* KYS<sub>2</sub> (P-3m1, no. 164), in the unit cell of KBiS<sub>2</sub>: DFT-HSE06 calculated bandgap energy 3.56 eV; vs experiment: KYS2 (R-3m): band gap 4.01 eV (doped, band edge in photoluminescence excitation)